crystal & space group & case & measured & theory & remark & result \\
\hline
Al$_4$Hf$_6$NbTa & No. 12 & - & - & DFT (PBEsol) & - & volume per atom 18.6 Å³ per atom \\
BaRhAsO6 & P312 & - & - & SevenNet-0+D3(BJ) (machine-learned potential) & - & volume per atom 14.6 Å³ per atom \\
Ta2NbCN2 & Imm2 & - & - & r2SCAN meta-GGA & - & EPC constant λ 0.355; electron mean free path λ (300 K) 8.175 nm \\
HfNbZnIn & P4mm & - & - & r2SCAN meta-GGA & - & minimum optical phonon frequency ω$_{min}$ at the Γ point (imaginary modes negative) 92.67 cm-1 \\
Cd$_4$SnTe$_5$ & No. 166 & - & - & HSE06 hybrid DFT & - & formation enthalpy -0.38 eV/atom \\
BrFrI$_2$K$_2$ & No. 8 & - & - & DFT (PBEsol) & - & formation enthalpy -1.68 eV/atom \\
Li$_2$Se$_3$SnSrTe & No. 8 & - & - & HSE06 hybrid DFT & doubtful: it includes the strain energy of another functional's geometry & ΔE$_{mix}$ vs. I-42m Li$_2$SrSnSe$_4$ and I-42m Li$_2$SrSnTe$_4$ 9.807 meV/atom \\
KRbS$_2$Tl$_2$ & No. 6 & - & - & BEEF-vdW & - & ΔE$_{mix}$ vs. P3m1 RbTlS and P3m1 KTlS 0.825 meV/atom \\
1T-NbTe2 & P-3m1 & +1.5% uniaxial strain along [11-20] & - & r2SCAN+D3(BJ) & - & minimum optical phonon frequency ω$_{min}$ at the Γ point (imaginary modes negative) 112.0 cm-1 \\
AlAuLaPt & No. 160 & - & - & revTPSS & - & volume per atom 21.3 Å³ per atom \\
AgAl$_2$Ru$_2$Ti & No. 65 & - & - & DFT (PBEsol) & - & N(E) within ~0.2 eV of E$_F$ 0.541 states/eV per atom; orientationally averaged unscreened plasma frequency 4.253 eV; (ρλ)_avg over directions 12.19 10⁻¹⁶ Ω m² \\
Cd$_3$Mg$_3$S$_2$Se$_4$ & No. 164 & - & - & HSE06 hybrid DFT & - & theoretical band gap E$_g$ 1.41 eV \\
AlC$_2$Nb$_2$Ti & No. 194 & - & - & DFT (PBEsol) & - & ρ(300 K) 20.6 μΩ·cm \\
Al$_2$AsGa$_2$N$_3$ & No. 156 & under biaxial strain of +3% in the (0001) plane, other dimensions fixed & - & LAK & - & theoretical band gap E$_g$ 0.00 eV \\
hcp cobalt & No. 194 & shear strain of +3% between the [1-100] and [0001] directions & unstrained Co (P63/mmc): saturation moment per atom 1.715 μB (single crystal, Magnetic balance from -183 degC up) & r2SCAN meta-GGA & - & total magnetic moment per atom 1.72 μB/atom \\
Al$_2$TaZn & No. 119 & lattice fixed to that of WZnAl$_2$ & - & HSE06 hybrid DFT & - & N(E) within ~0.2 eV of E$_F$ 0.269 states/eV per atom; average v$_F$ 6.792 10⁵ m/s \\
Co$_4$NiPt & No. 191 & at 3 gigapascals & - & BLYP & - & total magnetic moment per atom 1.32 μB/atom \\
CGe$_4$Si$_2$Sn & No. 6 & - & - & r2SCAN meta-GGA & - & average Si nearest-neighbor distance 2.370 Å; average Ge nearest-neighbor distance 2.147 Å \\
C$_4$HfMo$_2$Si & No. 156 & - & - & TM & - & volume per atom 12.6 Å³ per atom \\
Ba$_2$Se$_3$Sr$_4$Te$_3$ & No. 12 & - & - & r2SCAN meta-GGA & - & average distance between Ba and its 6 nearest neighbours 3.360 Å; average distance between Sr and its 6 nearest neighbours 3.286 Å \\
AlGa$_3$Se$_8$ & No. 1 & - & - & r2SCAN+D3(BJ) & - & theoretical band gap E$_g$ 0.89 eV \\
LiHg2TlSe2S2 & C2 & - & - & MS2 & doubtful: it includes the strain energy of another functional's geometry & formation enthalpy -0.41 eV/atom \\
FeGaMn$_4$ & No. 12 & - & - & DFT (PBEsol) & doubtful & a 7.930 Å; cell parameter along the b axis 3.580 Å; lattice constant c 5.010 Å; ρ$_{calc}$ 8.541 g/cm3; average nearest-neighbor distance ⟨d$_{NN}$⟩ 2.435 Å; average distance between Fe and its 12 nearest neighbours 2.488 Å \\
Li$_2$PbSb$_2$Sr & No. 164 & - & - & DFT (PBEsol) & doubtful & ε(0) 60.3 \\
AuSTeY & No. 166 & - & - & PET-OMAD-S (machine-learned potential) & - & Hill-averaged shear modulus G$_H$ 12.01 GPa; modulus of elasticity (Hill average) 33.99 GPa; elastic modulus C$_{11}$ 83.23 GPa; elastic modulus C$_{12}$ 71.78 GPa; elastic modulus C$_{13}$ 47.81 GPa; elastic modulus C$_{33}$ 96.44 GPa \\
MgO & I4/m & - & MgO (Fm-3m): volume 9.35 Å³/atom (300 K, diffraction) & r2SCAN meta-GGA & - & volume per atom 14.1 Å³ per atom \\
BaMn$_2$Sb$_2$ & No. 139 & +2% strain applied along the [100] axis & unstrained BaMn2Sb2 (tetragonal ThCr2Si2-type, I4/mmm): ordered moment 3.83 μB (single crystal, for Mn, 6 K, single-crystal neutron diffraction) & r2SCAN meta-GGA & not the ground state & N(E) within ~0.2 eV of E$_F$ 0.560 states/eV per atom; spin polarization near the Fermi level -41.89 %; largest atomic spin magnetic moment 4.431 μ_B \\
Au$_2$K$_2$SSe$_3$ & No. 38 & - & - & HSE06 hybrid DFT & - & volume per atom 27.9 Å³ per atom \\
ZnO (zinc oxide) & - & shear strain of +1.5% between the [1-100] and [11-20] directions & - & DFT (PBEsol) & - & minimum optical phonon frequency ω$_{min}$ at the Γ point (imaginary modes negative) 87.69 cm-1 \\
V4Pd & Fmmm & - & - & rev-vdW-DF2 & - & N(E) within ~0.2 eV of E$_F$ 1.214 states/eV per atom \\
Gd$_4$P$_3$Sb & No. 65 & - & - & PET-OMat-S (machine-learned potential) & - & formation enthalpy -1.46 eV/atom \\
SrCaY2Au4Zn4 & C2/m & +2.4% biaxial strain in the (001) plane & - & DFT (PBEsol) & - & minimum optical phonon frequency ω$_{min}$ at the Γ point (imaginary modes negative) 38.54 cm-1 \\